Simulation summary

Calculations on Zr2GeSiO8 (Imm2) with GGA-PBE (remark: doubtful: it includes the strain energy of another functional's geometry) yield an E_f of -2.58 eV/atom.
Calculations on a two-dimensional crystal of ZnBi₂Se₄ (R-3m, #166) (1L) with PBEsol+D3 yield an energy of cleavage of 0.54 J m-2.
With PET-OMat-S (machine-learned potential), we obtain for Fe₃Co₄Ni₅ (Pmmm, #47) a bulk modulus of 182 GPa.
With HSE03, we obtain for the (110) surface of Pb2TeS (P4/mmm) (12.6 Å film) an E_vac − E_VBM of 4.59 eV.
Calculations on Bi replacing Sc in ScGe₂SbTe₅ (P3m1, #156) (1/4 substitution) with rev-vdW-DF2 (remark: doubtful) yield a c-axis length of 17.13 Å.
Calculations on cubic SrSi₂ with PET-MAD-S 1.6+D3(BJ) (machine-learned potential) yield a mean atomic volume of 22.8 Å^3/atom. As measured, it has a volume of 23.26 Å³/atom (diffraction).
Calculations on Al replacing Ge in Ge₂Si₃O₁₀ (C2, #5) (1/4 substitution) with GGA-PBE yield an a of 10.55 Å, a cell length b of 10.47 Å, a c-axis length of 7.905 Å, an average distance from the dopant site to its 4 nearest neighbors of 1.753 Å and a per-atom volume change ΔV/V_0 of 2.636 %.
With PET-OMat-S (machine-learned potential), we obtain for a (010)-oriented surface of TiNbGe₄ (Amm2, #38) (thickness t = 5.6 Å) an E_surf of 1.43 J m-2.
With GGA-PBE, we obtain for a (110)-oriented film of AgCuAl₂ (approx. thickness 8 Å, Pd instead of the outermost Ag) (remark: doubtful) a D(E) averaged from about 0.2 eV below to about 0.2 eV above E_F of 0.327 states/eV per atom.
With r2SCAN meta-GGA, we obtain for a two-dimensional crystal of WMoO₆ (Pmn2₁, #31) (2 ML) an E_vac − E_CBM of 7.55 eV.
Calculations on AgAu₄CuSn₆ (R3, #146) with RPBE (remark: doubtful: it includes the strain energy of another functional's geometry) yield an Au₅CuSn₆–Ag₅CuSn₆ mixing energy (R-3 endmembers as reference) of -0.925 meV atom⁻¹.
Calculations on Cs₃Y₃N₂ (P-62m, #189) with GGA-PBE yield a D(E) averaged from about 0.4 eV below to about 0.4 eV above E_F of 0.965 states/eV per atom.
With DFT-LDA, we obtain for Sn₂GeSi₅ (Pm, #6) (remark: doubtful: the gap is so narrow that the bands may be inverted) an average electron effective mass of 0.33 m₀.
With r2SCAN meta-GGA, we obtain for BeCd4Se2Te3 (Cm) an average electron effective mass of 0.12 m₀.
Calculations on a neutral As vacancy in Nb2CAs MAX phase (P63/mmc) (32-atom cell, from the pure elements) with r2SCAN meta-GGA yield an energy of formation of 2.48 eV.
With GGA-PBE, we obtain for FeSb₃ skutterudite a D(E) averaged from about 0.4 eV below to about 0.4 eV above E_F of 0.731 states/eV per atom, a degree of spin polarisation around E_F of -67.61 % and a maximum site-projected spin moment of 0.970 μ_B.